Crystal  Space group  Method  V/N [Å^3/atom]  expt.
ordered Ta0.5Nb0.5Cr2  F-43m, cubic  r²SCAN  13.7  -
NbP2NCl12  C2/c  r2SCAN+rVV10  25.5  -
Ag3In2SbSe6  P-3m1, trigonal  r²SCAN  22.9  -
KNO2  Cm  r²SCAN  18.1  volume = 18.41 Å³/atom (diffraction)
K4(H2P2O7)2·H2O  C2/c, monoclinic  r²SCAN  13.2  -
Cs2RbCaF6  Fm-3m  r²SCAN  22.1  -
Pd4Cu3As2  P-3m1  r²SCAN  14.1  -
Ca2Mg12Ga7  P-3  r²SCAN  21.1  -
CuNi2F6  P42/mnm  r2SCAN+U  11.1  -
Ca2CoPdN  P4/mmm  r²SCAN  17.6  -
Zn2Al  P-3m1, trigonal  r²SCAN  14.9  -
Y8Pt3Te4Se  R-3m, rhombohedral  r2SCAN+rVV10  26.9  -
K2YUS4  P2/m, monoclinic  r2SCAN+rVV10  26.1  -
Li2CdCrCl6  P1, triclinic  r2SCAN+U  21.1  -
V12IrPt3  Pmmm, orthorhombic  r²SCAN  13.7  -
Li6TeO6  R-3, rhombohedral  r²SCAN  9.6  volume = 9.69 Å³/atom (diffraction)
Li5La5Si4N12  P-4b2, tetragonal  r²SCAN  13.1  -
La2Au3SnGe4  P-4m2, tetragonal  r²SCAN  22.1  -
LiSr2IO6  C2/m, monoclinic  r²SCAN  12.4  -
NaYbMo2O8  I-4, tetragonal  r²SCAN  12.3  -
BaCoGa6  P4/mmm, tetragonal  r²SCAN  19.4  -
Na4CuO3  Cc, monoclinic  r2SCAN+U  14.4  -
Sr2AuAs2  C2/m, monoclinic  r2SCAN+rVV10  26.2  -
Sc6SbP2S3  C2/m, monoclinic  r²SCAN  19.4  -